KYbSe2 (R-3m): calculated and measured properties

Volume
- calculated, r2SCAN+rVV10: 28.05 Å³/atom
- lab: 27.68 Å³/atom (293 K, diffraction)